Calculated properties

1. Hf1 Te5 (Cmcm), -4.5% uniaxial strain along [100]: HSE06+D3(BJ) calculated band gap 0.00 eV [experiment: unstrained Hf1 Te5 (Cmcm): band gap = 0.01 eV (single crystal, 4.2 K, magneto-infrared Landau level spectroscopy)]